Simulation summary

Crystal  Space group  System  Functional  Calculated smallest direct gap [eV]  experiment
orthorhombic MgGeN2  Pna21  +2% biaxial strain in the (100) plane  HSE06@PBE  4.053  MgGeN2 (Pna21): band gap 4.28 eV (film, optical transmittance)
NaTlZn2F6  Pmm2  at 5 GPa  SCAN  4.750  -